{"formula": "KPb2Br5", "sg": "I4/mcm", "xc": "r²SCAN+rVV10", "remark": "without LO-TO splitting", "highest phonon wavenumber at q = 0 (without LO–TO splitting) [cm⁻¹]": 148}
{"formula": "soda ash", "sg": "Pmmn", "xc": "r²SCAN", "remark": "without LO-TO splitting", "highest phonon wavenumber at q = 0 (without LO–TO splitting) [cm⁻¹]": 1571, "experiment": "Na2CO3 (C2/m): highest zone-centre phonon = 1425 cm⁻¹ (film, 80 K, infrared absorption)"}
{"formula": "NaCaVO4", "sg": "Cmcm", "xc": "r²SCAN", "remark": "without LO-TO splitting", "highest phonon wavenumber at q = 0 (without LO–TO splitting) [cm⁻¹]": 911}
{"formula": "RbB2F7", "sg": "C2", "xc": "r²SCAN+rVV10", "remark": "without LO-TO splitting", "highest phonon wavenumber at q = 0 (without LO–TO splitting) [cm⁻¹]": 1234}
{"formula": "LiHg2InTe4", "sg": "I-42m", "xc": "r²SCAN+rVV10", "remark": "without LO-TO splitting", "highest phonon wavenumber at q = 0 (without LO–TO splitting) [cm⁻¹]": 325}
{"formula": "LiBiS2", "sg": "Pnma", "xc": "r²SCAN", "remark": "without LO-TO splitting", "highest phonon wavenumber at q = 0 (without LO–TO splitting) [cm⁻¹]": 426}
{"formula": "Li3AlSb2", "sg": "Ibam", "xc": "r²SCAN+rVV10", "remark": "without LO-TO splitting", "highest phonon wavenumber at q = 0 (without LO–TO splitting) [cm⁻¹]": 410}
{"formula": "wurtzite cadmium telluride", "xc": "r²SCAN", "remark": "without LO-TO splitting", "highest phonon wavenumber at q = 0 (without LO–TO splitting) [cm⁻¹]": 142, "experiment": "CdTe (F-43m): highest zone-centre phonon = 141 cm⁻¹ (Raman scattering)"}
{"formula": "CsCl-type potassium fluoride", "xc": "r²SCAN", "remark": "without LO-TO splitting", "highest phonon wavenumber at q = 0 (without LO–TO splitting) [cm⁻¹]": 164, "experiment": "KF (Fm-3m): highest zone-centre phonon = 185.8 cm⁻¹"}
{"formula": "Na4Ti11O24", "sg": "Cmcm", "xc": "r²SCAN", "remark": "without LO-TO splitting", "highest phonon wavenumber at q = 0 (without LO–TO splitting) [cm⁻¹]": 976}
{"formula": "Li2ZnSiTe4", "sg": "I-42m", "xc": "r²SCAN+rVV10", "remark": "without LO-TO splitting", "highest phonon wavenumber at q = 0 (without LO–TO splitting) [cm⁻¹]": 386}
{"formula": "sulvanite copper niobium selenide", "xc": "r²SCAN", "remark": "without LO-TO splitting", "highest phonon wavenumber at q = 0 (without LO–TO splitting) [cm⁻¹]": 316}